Within SevenNet-l3i5 (machine-learned potential), MgHfAs2 (I-42d, No. 122) is found to have an arithmetic mean of the Voigt and Reuss shear moduli of 10.33 GPa, an E_Hill of 29.16 GPa, a second-order elastic constant C11 of 62.67 GPa, a second-order elastic constant C12 of 51.17 GPa, a second-order elastic constant C13 of 50.97 GPa and a second-order elastic constant C33 of 67.67 GPa.
Within r2SCAN+D4, ordered Na0.5Li0.5H (P4/mmm, No. 123) is found to have an arithmetic mean of the Voigt and Reuss shear moduli of 28.71 GPa, an E_Hill of 64.58 GPa and a ΔH_mix relative to LiH (Fm-3m) and NaH (Fm-3m) of 63.13 meV per atom.
In4AlGaP4As2 (Cm) was studied in PET-OMAD-S (machine-learned potential), where its arithmetic mean of the Voigt and Reuss shear moduli equals 31.32 GPa, its E_Hill equals 80.88 GPa, its largest normal-mode wavenumber at the simulation cell's Brillouin-zone center equals 401.1 cm-1 and its ΔH_mix relative to In2GaP2As (Cm) and In2AlP2As (Cm) equals -2.365 meV per atom.
Within MACE-MPA-0 (machine-learned potential), Co6Pd (C2/m, No. 12) is found to have an arithmetic mean of the Voigt and Reuss shear moduli of 94.83 GPa, an E_Hill of 244.0 GPa, a Poisson's ratio (Hill) of 0.286, a polycrystalline longitudinal sound velocity of 5.821 km/s, an aggregate shear-wave velocity VS of 3.184 km/s and a Debye temperature from elastic constants of 466.1 K.
Within SevenNet-l3i5 (machine-learned potential), MnCoBi4 (P2/m, No. 10) (remark: doubtful: it relaxed to a cell whose proportions differ from the given one's by over 8%) is found to have an arithmetic mean of the Voigt and Reuss shear moduli of 18.51 GPa, an E_Hill of 50.81 GPa and a largest normal-mode wavenumber at the simulation cell's Brillouin-zone center of 195.5 cm-1.
Fe5Co4Ni (P4/mmm, No. 123) was studied in EAM (force field), where its arithmetic mean of the Voigt and Reuss shear moduli equals 62.71 GPa, its E_Hill equals 168.0 GPa, its second-order elastic constant C11 equals 203.1 GPa, its second-order elastic constant C12 equals 160.1 GPa, its second-order elastic constant C13 equals 160.1 GPa and its second-order elastic constant C33 equals 203.0 GPa.
Sc4AlInN6 (C2/m) was studied in PET-OMat-S (machine-learned potential), where its arithmetic mean of the Voigt and Reuss shear moduli equals 127.4 GPa, its E_Hill equals 313.4 GPa, its largest normal-mode wavenumber at the simulation cell's Brillouin-zone center equals 618.5 cm-1, its ΔH_mix relative to Sc2AlN3 (Immm) and Sc2InN3 (Immm) equals 10.39 meV per atom, its Poisson's ratio (Hill) equals 0.230 and its polycrystalline longitudinal sound velocity equals 8.546 km/s.
Be2AlGa3O8 (Pm) was studied in MACE-MPA-0 (machine-learned potential), where its arithmetic mean of the Voigt and Reuss shear moduli equals 55.74 GPa, its E_Hill equals 147.9 GPa, its largest normal-mode wavenumber at the simulation cell's Brillouin-zone center equals 820.5 cm-1, its ΔH_mix relative to BeGa2O4 (P21/m) and BeAl2O4 (P21/m) equals 6.121 meV per atom, its Poisson's ratio (Hill) equals 0.326 and its polycrystalline longitudinal sound velocity equals 7.365 km/s.
Within PET-OMAD-S (machine-learned potential), Pt2In3Sn (R3m, No. 160) is found to have an arithmetic mean of the Voigt and Reuss shear moduli of 27.52 GPa, an E_Hill of 75.56 GPa, a second-order elastic constant C11 of 136.0 GPa, a second-order elastic constant C12 of 80.53 GPa, a second-order elastic constant C13 of 79.60 GPa and a second-order elastic constant C33 of 139.1 GPa.
Within GFN1-xTB (tight binding), zinc-blende InAs (F-43m) is found to have an arithmetic mean of the Voigt and Reuss shear moduli of 12.92 GPa, an E_Hill of 35.83 GPa, a second-order elastic constant C11 of 63.42 GPa, a second-order elastic constant C12 of 47.32 GPa, a second-order elastic constant C44 of 17.74 GPa and a Poisson's ratio (Hill) of 0.387. As measured, InAs (F-43m) has a shear modulus of 28 GPa, a Young's modulus of 74 GPa, a C11 of 83.29 GPa (zinc blende, 300 K), a C12 of 46.4 GPa (cubic), a C44 of 39.59 GPa and a Poisson's ratio of 0.282 (isotropic average of measured elastic constants).
Within PET-OMat-S (machine-learned potential), Al6PSb5 (Pm, No. 6) is found to have an arithmetic mean of the Voigt and Reuss shear moduli of 29.54 GPa, an E_Hill of 74.54 GPa, a largest normal-mode wavenumber at the simulation cell's Brillouin-zone center of 384.8 cm-1, a Poisson's ratio (Hill) of 0.262, a Vickers hardness (empirical model) of 4.460 GPa and a polycrystalline longitudinal sound velocity of 4.846 km/s.
Within MACE-MPA-0 (machine-learned potential), InGa3AlBP6 (P1, No. 1) is found to have an arithmetic mean of the Voigt and Reuss shear moduli of 39.70 GPa, an E_Hill of 101.9 GPa, a largest normal-mode wavenumber at the simulation cell's Brillouin-zone center of 463.5 cm-1, a ΔH_mix relative to InGa3Al2P6 (C2) and InGa3B2P6 (C2) of 24.55 meV per atom, a Poisson's ratio (Hill) of 0.284 and a Vickers hardness (empirical model) of 5.994 GPa.
ordered InTe0.5Se0.5 (P3m1, No. 156) was studied in PET-MAD-S 1.6+D3(BJ) (machine-learned potential), where its arithmetic mean of the Voigt and Reuss shear moduli equals 15.08 GPa, its E_Hill equals 38.15 GPa, its second-order elastic constant C11 equals 61.39 GPa, its second-order elastic constant C12 equals 20.69 GPa, its second-order elastic constant C13 equals 12.74 GPa and its second-order elastic constant C33 equals 37.40 GPa.
SnSi2GeO8 (P-1, No. 2) was studied in SevenNet-0 (machine-learned potential), where its arithmetic mean of the Voigt and Reuss shear moduli equals 130.2 GPa, its E_Hill equals 327.5 GPa, its largest normal-mode wavenumber at the simulation cell's Brillouin-zone center equals 824.7 cm-1, its ΔH_mix relative to SnGe3O8 (C2/m) and SnSi3O8 (C2/m) equals 8.531 meV per atom, its Poisson's ratio (Hill) equals 0.257 and its polycrystalline longitudinal sound velocity equals 8.526 km/s.
ordered Sn0.375Si0.125Ge0.5 (P-43m, No. 215) was studied in DFT-r2SCAN, where its arithmetic mean of the Voigt and Reuss shear moduli equals 40.87 GPa, its E_Hill equals 99.92 GPa, its ΔH_mix relative to SiGe (F-43m) and SnGe (F-43m) equals 33.01 meV per atom, its Poisson's ratio (Hill) equals 0.223, its Vickers hardness (empirical model) equals 6.171 GPa and its polycrystalline longitudinal sound velocity equals 4.672 km/s.
Within EAM (force field), PdNi (C2/m, No. 12) is found to have an arithmetic mean of the Voigt and Reuss shear moduli of 44.42 GPa, an E_Hill of 121.7 GPa, a Poisson's ratio (Hill) of 0.369, a polycrystalline longitudinal sound velocity of 4.528 km/s, an aggregate shear-wave velocity VS of 2.062 km/s and a Debye temperature from elastic constants of 293.4 K.
ordered Mg0.5Zn0.5Cl2 (C2/m, No. 12) was studied in PET-OMAD-S+D3(BJ) (machine-learned potential), where its arithmetic mean of the Voigt and Reuss shear moduli equals 12.87 GPa, its E_Hill equals 33.14 GPa and its Poisson's ratio (Hill) equals 0.287.
Cd4MgZnSe2Te4 (P3m1, No. 156) was studied in PET-OMAD-S (machine-learned potential), where its arithmetic mean of the Voigt and Reuss shear moduli equals 14.79 GPa, its E_Hill equals 39.83 GPa, its second-order elastic constant C11 equals 66.84 GPa, its second-order elastic constant C12 equals 33.12 GPa, its second-order elastic constant C13 equals 29.26 GPa and its second-order elastic constant C33 equals 71.96 GPa.
TaNbW6Si6Ge2 (Fmm2, No. 42) was studied in PET-MAD-S 1.6 (machine-learned potential), where its arithmetic mean of the Voigt and Reuss shear moduli equals 54.69 GPa, its E_Hill equals 150.0 GPa, its largest normal-mode wavenumber at the simulation cell's Brillouin-zone center equals 396.2 cm-1 and its ΔH_mix relative to TaW3Si3Ge (Pmm2) and NbW3Si3Ge (Pmm2) equals -0.654 meV per atom.
tetragonal silicon disulfide (I-42d, No. 122) was studied in PBEsol+D3 (remark: doubtful: it relaxed to a cell whose proportions differ from the given one's by over 8%), where its arithmetic mean of the Voigt and Reuss shear moduli equals 24.27 GPa, its E_Hill equals 59.05 GPa, its second-order elastic constant C11 equals 63.85 GPa, its second-order elastic constant C12 equals 0.73 GPa, its second-order elastic constant C13 equals 37.69 GPa and its second-order elastic constant C33 equals 65.64 GPa.
Sn2GeSi (R3m) was studied in PET-MAD-S 1.6 (machine-learned potential), where its arithmetic mean of the Voigt and Reuss shear moduli equals 27.01 GPa, its E_Hill equals 69.42 GPa, its second-order elastic constant C11 equals 95.42 GPa, its second-order elastic constant C12 equals 37.50 GPa, its second-order elastic constant C13 equals 29.69 GPa and its second-order elastic constant C33 equals 100.5 GPa.
Within PET-OMat-S (machine-learned potential), ScAl2InN4 (Cm, No. 8) is found to have an arithmetic mean of the Voigt and Reuss shear moduli of 87.08 GPa, an E_Hill of 218.6 GPa, a largest normal-mode wavenumber at the simulation cell's Brillouin-zone center of 672.9 cm-1, a ΔH_mix relative to Sc3InN4 (C2/m) and Al3InN4 (C2/m) of 52.40 meV per atom, a Poisson's ratio (Hill) of 0.255 and a polycrystalline longitudinal sound velocity of 7.042 km/s.
Within PET-OMAD-S (machine-learned potential), Ge (germanium) is found to have an arithmetic mean of the Voigt and Reuss shear moduli of 39.44 GPa, an E_Hill of 97.97 GPa, a second-order elastic constant C11 of 101.6 GPa, a second-order elastic constant C12 of 44.11 GPa, a second-order elastic constant C44 of 48.73 GPa and a Poisson's ratio (Hill) of 0.242. In experiments on Ge (Fd-3m), the shear modulus is 54.8 GPa, the Young's modulus is 128 GPa, the C11 is 129.2 GPa (single crystal, 293 K, ultrasonic), the C12 is 48 GPa (cubic, single crystal, 298 K), the C44 is 67.1 GPa (single crystal, 298 K) and the Poisson's ratio is 0.28.
Li2Na5AgO4 (C2/m, No. 12) was studied in DFT-PBE, where its arithmetic mean of the Voigt and Reuss shear moduli equals 13.97 GPa, its E_Hill equals 37.63 GPa, its largest normal-mode wavenumber at the simulation cell's Brillouin-zone center equals 515.7 cm-1, its Poisson's ratio (Hill) equals 0.346, its polycrystalline longitudinal sound velocity equals 4.601 km/s and its aggregate shear-wave velocity VS equals 2.230 km/s.
Al2In2PAs2Sb (Pmm2, No. 25) was studied in DFT-PBE, where its arithmetic mean of the Voigt and Reuss shear moduli equals 30.66 GPa, its E_Hill equals 77.72 GPa, its largest normal-mode wavenumber at the simulation cell's Brillouin-zone center equals 349.7 cm-1, its ΔH_mix relative to In4PAs2Sb (Pmm2) and Al4PAs2Sb (Pmm2) equals 18.95 meV per atom, its Poisson's ratio (Hill) equals 0.267 and its Vickers hardness (empirical model) equals 4.629 GPa.
Within PET-MAD-S 1.6 (machine-learned potential), PtPdTe4 (P2_1/c, No. 14) is found to have an arithmetic mean of the Voigt and Reuss shear moduli of 11.94 GPa and an E_Hill of 34.01 GPa.
Within MACE-MPA-0 (machine-learned potential), B3P2N (Cmc2_1, No. 36) is found to have an arithmetic mean of the Voigt and Reuss shear moduli of 88.40 GPa, an E_Hill of 222.8 GPa, a largest normal-mode wavenumber at the simulation cell's Brillouin-zone center of 565.5 cm-1, a ΔH_mix relative to BN (P63mc) and BP (P63mc) of 379.9 meV per atom, a Poisson's ratio (Hill) of 0.260 and a Vickers hardness (empirical model) of 13.35 GPa.
Nb3As3I2Br (Cm) was studied in MACE-MPA-0 (machine-learned potential), where its arithmetic mean of the Voigt and Reuss shear moduli equals 13.85 GPa, its E_Hill equals 35.78 GPa and its largest normal-mode wavenumber at the simulation cell's Brillouin-zone center equals 200.5 cm-1.
TaNbTiVSe8 (P-1, No. 2) was studied in PET-OMat-S (machine-learned potential), where its arithmetic mean of the Voigt and Reuss shear moduli equals 45.66 GPa, its E_Hill equals 107.8 GPa, its largest normal-mode wavenumber at the simulation cell's Brillouin-zone center equals 277.2 cm-1, its ΔH_mix relative to Nb2TiVSe8 (C2/m) and Ta2TiVSe8 (C2/m) equals 0.309 meV per atom, its Poisson's ratio (Hill) equals 0.180 and its polycrystalline longitudinal sound velocity equals 4.297 km/s.
CaY2Se4 (P2/m, No. 10) was studied in PET-OMat-S (machine-learned potential), where its arithmetic mean of the Voigt and Reuss shear moduli equals 26.11 GPa, its E_Hill equals 64.39 GPa, its largest normal-mode wavenumber at the simulation cell's Brillouin-zone center equals 224.8 cm-1, its Poisson's ratio (Hill) equals 0.233, its polycrystalline longitudinal sound velocity equals 4.127 km/s and its aggregate shear-wave velocity VS equals 2.435 km/s.
FeNiZnSn (P4mm, No. 99) was studied in MACE-MPA-0 (machine-learned potential) (remark: doubtful: it relaxed to a cell whose proportions differ from the given one's by over 8%), where its arithmetic mean of the Voigt and Reuss shear moduli equals 32.22 GPa, its E_Hill equals 87.64 GPa, its second-order elastic constant C11 equals 115.1 GPa, its second-order elastic constant C12 equals 97.80 GPa, its second-order elastic constant C13 equals 93.95 GPa and its second-order elastic constant C33 equals 140.4 GPa.
ThGeO4 (thorium germanate) (I4_1/amd, No. 141) was studied in DFT-PBEsol, where its arithmetic mean of the Voigt and Reuss shear moduli equals 54.67 GPa, its E_Hill equals 147.8 GPa, its second-order elastic constant C11 equals 290.8 GPa, its second-order elastic constant C12 equals 61.51 GPa, its second-order elastic constant C13 equals 118.1 GPa and its second-order elastic constant C33 equals 337.2 GPa.